First-principles data

SevenNet-l3i5 (machine-learned potential) run on tetragonal HfZrRuNi (P4mm, No. 99) finished: G_Hill = 30.87 GPa, polycrystalline Young's modulus (Hill) = 87.34 GPa, elastic constant C11 = 214.2 GPa, elastic constant C12 = 146.3 GPa, elastic constant C13 = 149.2 GPa, elastic constant C33 = 217.0 GPa
MACE-MPA-0+D3(BJ) (machine-learned potential) run on rhombohedral LaAlO3 (R-3c) (remark: doubtful: the cell is unstable against strain in DFT) finished: G_Hill = 106.4 GPa, polycrystalline Young's modulus (Hill) = 270.1 GPa, elastic constant C11 = 341.9 GPa, elastic constant C12 = 139.3 GPa, elastic constant C13 = 99.96 GPa, elastic constant C33 = 394.9 GPa; vs measured: C11 337 GPa (Brillouin scattering and ultrasound), C12 151 GPa (Brillouin scattering and ultrasound), C13 93 GPa (Brillouin scattering and ultrasound), C33 411 GPa (Brillouin scattering and ultrasound)
PET-OMat-S (machine-learned potential) run on orthorhombic LaPd₃Ge (Imma, No. 74) finished: G_Hill = 24.46 GPa, polycrystalline Young's modulus (Hill) = 67.19 GPa, Voigt-Reuss-Hill Poisson ratio ν_VRH = 0.373, vL (polycrystal) = 3.748 km s⁻¹, isotropic aggregate VS = 1.685 km s⁻¹, ΘD (elastic) = 206.9 K
MACE-MPA-0 (machine-learned potential) run on trigonal Li₂SrO₂ (P3̄m1, No. 164) finished: G_Hill = 44.87 GPa, polycrystalline Young's modulus (Hill) = 111.8 GPa, elastic constant C11 = 118.1 GPa, elastic constant C12 = 36.70 GPa, elastic constant C13 = 47.94 GPa, elastic constant C33 = 170.1 GPa
PET-MAD-S 1.6 (machine-learned potential) run on orthorhombic Sr₂PtPdPb₄ (Amm2, No. 38) finished: G_Hill = 15.25 GPa, polycrystalline Young's modulus (Hill) = 40.98 GPa, Voigt-Reuss-Hill Poisson ratio ν_VRH = 0.344, vL (polycrystal) = 2.530 km s⁻¹, isotropic aggregate VS = 1.235 km s⁻¹, ΘD (elastic) = 137.5 K
MACE-MPA-0 (machine-learned potential) run on hexagonal NaAlAsH (P6₃mc, No. 186) finished: G_Hill = 20.72 GPa, polycrystalline Young's modulus (Hill) = 52.47 GPa, elastic constant C11 = 90.74 GPa, elastic constant C12 = 35.09 GPa, elastic constant C13 = 19.05 GPa, elastic constant C33 = 41.31 GPa
GGA-PBEsol run on trigonal Pb₃Sn₃S₂Se₄ (P3̄m1, No. 164) finished: G_Hill = 31.78 GPa, polycrystalline Young's modulus (Hill) = 80.42 GPa, elastic constant C11 = 97.51 GPa, elastic constant C12 = 28.75 GPa, elastic constant C13 = 44.82 GPa, elastic constant C33 = 82.06 GPa
GGA-PBEsol run on tetragonal Ta₅Mn₄Ni (P4/mmm, No. 123) finished: G_Hill = 87.77 GPa, polycrystalline Young's modulus (Hill) = 235.8 GPa, elastic constant C11 = 425.6 GPa, elastic constant C12 = 147.1 GPa, elastic constant C13 = 188.5 GPa, elastic constant C33 = 359.2 GPa
GGA-PBEsol run on tetragonal Ni₅CuAl₄ (P4/mmm, No. 123) finished: G_Hill = 59.56 GPa, polycrystalline Young's modulus (Hill) = 160.7 GPa, elastic constant C11 = 196.4 GPa, elastic constant C12 = 177.8 GPa, elastic constant C13 = 154.2 GPa, elastic constant C33 = 234.3 GPa
MACE-MPA-0 (machine-learned potential) run on orthorhombic Nb₃WMo₃ (Fmm2, No. 42) finished: G_Hill = 78.25 GPa, polycrystalline Young's modulus (Hill) = 213.8 GPa, Voigt-Reuss-Hill Poisson ratio ν_VRH = 0.366, vL (polycrystal) = 5.903 km s⁻¹, isotropic aggregate VS = 2.713 km s⁻¹, ΘD (elastic) = 355.8 K
PET-MAD-S 1.6 (machine-learned potential) run on rhombohedral InSc₂Al₄N₇ (R3m, No. 160) finished: G_Hill = 73.06 GPa, polycrystalline Young's modulus (Hill) = 192.1 GPa, elastic constant C11 = 305.1 GPa, elastic constant C12 = 110.6 GPa, elastic constant C13 = 87.03 GPa, elastic constant C33 = 377.0 GPa
PET-OMat-S (machine-learned potential) run on orthorhombic Cd₃Be₂S₅ (Imm2, No. 44) finished: G_Hill = 28.28 GPa, polycrystalline Young's modulus (Hill) = 74.08 GPa, Voigt-Reuss-Hill Poisson ratio ν_VRH = 0.310, vL (polycrystal) = 4.987 km s⁻¹, isotropic aggregate VS = 2.618 km s⁻¹, ΘD (elastic) = 317.2 K
PET-OMAD-S (machine-learned potential) run on monoclinic Y₃Pd₂Hg₄ (C2/m, No. 12) finished: G_Hill = 21.14 GPa, polycrystalline Young's modulus (Hill) = 58.33 GPa, Voigt-Reuss-Hill Poisson ratio ν_VRH = 0.380, vL (polycrystal) = 3.152 km s⁻¹, isotropic aggregate VS = 1.389 km s⁻¹, ΘD (elastic) = 167.7 K
SevenNet-l3i5 (machine-learned potential) run on Ca2Pt (Fm-3m) finished: G_Hill = 14.47 GPa, polycrystalline Young's modulus (Hill) = 38.96 GPa, elastic constant C11 = 60.90 GPa, elastic constant C12 = 28.64 GPa, elastic constant C13 = 37.37 GPa, elastic constant C33 = 52.71 GPa
PET-OMAD-S (machine-learned potential) run on L12 Pd3Sn (Pm-3m) finished: G_Hill = 63.54 GPa, polycrystalline Young's modulus (Hill) = 169.4 GPa, elastic constant C11 = 235.3 GPa, elastic constant C12 = 136.1 GPa, elastic constant C44 = 75.03 GPa, Voigt-Reuss-Hill Poisson ratio ν_VRH = 0.333
SevenNet-0 (machine-learned potential) run on trigonal ordered W₀.₅Mo₀.₅Si₂C₃ (P3m1, No. 156) finished: G_Hill = 69.45 GPa, polycrystalline Young's modulus (Hill) = 188.1 GPa, elastic constant C11 = 297.8 GPa, elastic constant C12 = 141.9 GPa, elastic constant C13 = 172.1 GPa, elastic constant C33 = 403.4 GPa